DFT results

Ag1 Hg1 O2 Tl1 [C2/c]
functional: r2SCAN+rVV10
shear modulus: 12 GPa
Young's modulus (Y): 32 GPa

Cu1 Fe1 N2 Sr2 [P4_2/mnm]
functional: DFT (r2SCAN)
formation enthalpy: -0.55 eV/atom

B4 Co2 Eu1 Os2 [P-4]
functional: DFT (PBE)
total magnetic moment per atom: 0.00 μ_B/atom

LiNbO3-type FeScO3 [R3c]
functional: r2SCAN+U
ρ: 4.54 g/cm³
energy above the lowest-energy combination of other phases: 31 meV/atom

Bi4 Sm1 [P4/nbm]
functional: r2SCAN+rVV10
ρ: 9.99 g/cm³
energy above the lowest-energy combination of other phases: 300 meV/atom
total DOS at the Fermi energy: 0.76 per eV per atom

monoclinic double perovskite Lu2NiMnO6
functional: hybrid DFT (HSE06)
E_g^HSE06: 3.15 eV
lab value: band gap = 1.56 eV (UV-visible absorption)

divanadium pentoxide (V2O5) [I2_13]
functional: DFT (r2SCAN)
calculated E_g^dir: 3.25 eV
lab value: V2O5 (Pmmn): smallest direct gap = 2.3 eV (powder, diffuse reflectance)

barium thorium oxide (BaThO3) [Imma]
functional: DFT (r2SCAN)
calculated E_g^dir: 4.27 eV

PbMnSi2O6 [C2]
functional: r2SCAN+U
energy above the lowest-energy combination of other phases: 89 meV/atom

Cs3 H2 [R32]
functional: DFT (r2SCAN)
ρ: 3.05 g/cm³
E_coh per atom: 1.50 eV/atom

KB5O6(OH)4·2H2O [Aea2]
functional: r2SCAN+rVV10
formation enthalpy: -1.91 eV/atom

Bi4 Pt3 Th3 [I-43d]
functional: r2SCAN+rVV10
ρ: 13.84 g/cm³
energy above the lowest-energy combination of other phases: -142 meV/atom
E_coh per atom: 5.80 eV/atom

cobalt(IV) fluoride (CoF4) [Fdd2]
functional: a study of an altermagnet's splitting in HSE06 (with r2SCAN+U's k-mesh correction)
remark: from a coarse k-mesh
average altermagnetic spin splitting (HSE06): 0.061 eV

orthorhombic ErVO3
functional: r2SCAN+U
ρ: 8.05 g/cm³
energy above the lowest-energy combination of other phases: -37 meV/atom

copper aluminum selenide (CuAlSe2) [Pna2_1]
functional: DFT (r2SCAN)
ρ: 4.77 g/cm³
energy above the lowest-energy combination of other phases: 7 meV/atom
E_coh per atom: 3.88 eV/atom
lab value: CuAlSe2 (chalcopyrite, I-42d): density = 4.7 g/cm³

As2 Ba1 Co1 Mn1 [P4/mmm]
functional: DFT (r2SCAN)
ρ: 6.21 g/cm³
energy above the lowest-energy combination of other phases: 9 meV/atom
E_coh per atom: 3.95 eV/atom
total DOS at the Fermi energy: 0.32 per eV per atom

Bi2 Cr1 O6 [I-42m]
functional: r2SCAN+rVV10
average volume per atom: 14.7 Å³/atom

Ag1 Cl6 Tc1 [C2]
functional: r2SCAN+rVV10
ρ: 3.87 g/cm³
E_coh per atom: 3.07 eV/atom
total DOS at the Fermi energy: 0.287 per eV per atom

F8 Hf1 V1 [Cccm]
functional: r2SCAN+rVV10
ρ: 4.71 g/cm³
energy above the lowest-energy combination of other phases: 27 meV/atom
E_coh per atom: 5.47 eV/atom

F3 Si1 [P2_1/c]
functional: r2SCAN+rVV10
total magnetic moment per atom: 0.00 μ_B/atom

plumbous fluoride (PbF2) [P-3m1]
functional: hybrid DFT (HSE06)
calculated E_g^dir: 5.14 eV
ρ: 7.33 g/cm³
energy above the lowest-energy combination of other phases: 114 meV/atom
lab value: PbF2 (CaF2 type, Fm-3m): band gap = 5.0 eV (approximate); PbF2 (phase not stated): density = 8.24 g/cm³ (298 K)

delafossite SmCuO2
functional: hybrid DFT (HSE06)
remark: 4f levels left out
calculated band gap E_g: 3.84 eV

Cs2 O7 Pb1 Ta2 [Imm2]
functional: hybrid DFT (HSE06)
calculated E_g^dir: 4.78 eV

FeCl3 [R-3]
functional: DFT (PBE)
calculated band gap E_g: 0.71 eV